Calculated properties

We ran optB88-vdW on KScN$_{2}$I$_{2}$ (P4/mbm) and found that its V/N is 31 A^3/atom.
We ran DFT-PBE on GaAl$_{3}$PSbAs$_{2}$ (Amm2) (+3.6% biaxial strain in the (001) plane) and found that its V/N is 25 A^3/atom.
In the lab, ZnO (P63mc) shows a volume of 11.90 Å³/atom (293 K, diffraction). We ran PBEsol+D3 on ZnO (P6$_{3}$/mmc) and found that its V/N is 13 A^3/atom.
When NdFeO3 (Pnma) at ambient pressure is measured, the volume is 11.82 Å³/atom (293 K, diffraction). We ran rigid-ion Morse (force field) on NdFeO3 (Pm-3m) (at 20 GPa) (remark: not the ground state) and found that its V/N is 11 A^3/atom.
We ran DFT-PBEsol on Hf2Nb2CrC5 (R3m) and found that its V/N is 11 A^3/atom.
We ran DFT-PBE on MgMnO$_{2}$ (Cm) (remark: not the ground state) and found that its V/N is 11 A^3/atom.
We ran r²SCAN+rVV10 on ScGeBi3Se7 (P3m1) and found that its V/N is 27 A^3/atom.
When ordered W$_{0.5}$Mo$_{0.5}$ (Cmmm) (at 6 GPa) is calculated with MACE-MPA-0 (machine-learned potential), the V/N is 16 A^3/atom.
We ran PET-OMat-S (machine-learned potential) on ordered Hf$_{0.2}$Ti$_{0.8}$N (I4/m) (-4.5% biaxial strain in the (100) plane) and found that its V/N is 9 A^3/atom.
When Sr$_{2}$CdTeO$_{6}$ (C2/m) is calculated with DFT-PBEsol, the V/N is 14 A^3/atom.
We ran PET-OMat-S (machine-learned potential) on MoCrBi4 intermetallic (C2, #5) (uniaxial strain ε = +1% along [001]) and found that its V/N is 27 A^3/atom.
When InGa$_{3}$Al$_{2}$N$_{6}$ (Cm) is calculated with DFT-r2SCAN, the V/N is 12 A^3/atom.
We ran DFT-r2SCAN on TiTaC$_{2}$ (P4/mmm) (+2% uniaxial strain along [100]) and found that its V/N is 11 A^3/atom.
We ran DFT-PBEsol on LaSb$_{2}$ (Cmcm) and found that its V/N is 28 A^3/atom.
When Co$_{2}$Pt$_{3}$Al$_{5}$ (Cmmm) is calculated with PET-OMat-S (machine-learned potential), the V/N is 14 A^3/atom.
We ran DFT (LDA) on Ga$_{4}$Sb$_{3}$Bi (Pmm2) and found that its V/N is 28 A^3/atom.
We ran PBE+rVV10L on ordered Ta$_{0.5}$Nb$_{0.5}$P (P-6m2) (at 8 GPa) and found that its V/N is 15 A^3/atom.
When Ga$_{5}$P$_{2}$As$_{2}$Sb (Cm) (-1% biaxial strain in the (001) plane) is calculated with DFT-PBEsol, the V/N is 22 A^3/atom.
We ran PET-OMat-S+D3(BJ) (machine-learned potential) on HfZrSi$_{2}$O$_{8}$ (I-4m2) (+2% uniaxial strain along [001]) and found that its V/N is 11 A^3/atom.
Experimentally, Sr2MgMoO6 (P-1) has a volume of 12.27 Å³/atom (diffraction). When cubic Sr$_{2}$MgMoO$_{6}$ is calculated with PET-OMat-S (machine-learned potential), the V/N is 13 A^3/atom.
When Zr$_{3}$N (R-3c) is calculated with BLYP, the V/N is 19 A^3/atom.
Measurements on Al (Fm-3m) find a volume of 16.60 Å³/atom (diffraction). When Al (Fm-3m) is calculated with SevenNet-l3i5 (machine-learned potential), the V/N is 16 A^3/atom.
When La$_{2}$YLuO$_{6}$ (Pm) (-3% uniaxial strain along [001]) is calculated with MACE-MPA-0+D3(BJ) (machine-learned potential), the V/N is 15 A^3/atom.
We ran DFT-r2SCAN on Y$_{2}$GeSiO$_{7}$ (Cm) (+3% uniaxial strain along [001]) and found that its V/N is 14 A^3/atom.
We ran MACE-MPA-0 (machine-learned potential) on GaAl$_{2}$P$_{3}$ (Cmc2$_{1}$) (Cmc21 order with 33% unlike pairs) and found that its V/N is 21 A^3/atom.
We ran DFT-PBEsol on HfNb$_{4}$N$_{5}$ (Immm) and found that its V/N is 11 A^3/atom.
We ran DFT-r2SCAN on CsNa$_{2}$CuSe$_{2}$ (P4mm) and found that its V/N is 32 A^3/atom.
We ran DFT-PBEsol on HfMoN$_{2}$F$_{2}$ (P-4m2) and found that its V/N is 11 A^3/atom.
We ran r²SCAN+D3(BJ) on GaB$_{3}$N$_{3}$P (P3m1) and found that its V/N is 13 A^3/atom.
We ran PET-MAD-S 1.6+D3(BJ) (machine-learned potential) on GaAlAsSb (R3m) (-1% biaxial strain in the (0001) plane) and found that its V/N is 25 A^3/atom.
As measured, ZnTe (F-43m) has a volume of 28.22 Å³/atom (diffraction). We ran SCAN on rock-salt ZnTe (Fm-3m) and found that its V/N is 23 A^3/atom.
When AgCuAu$_{2}$Sn$_{2}$ (Immm) (-0.75% uniaxial strain along [001]) is calculated with PET-OMat-S (machine-learned potential), the V/N is 20 A^3/atom.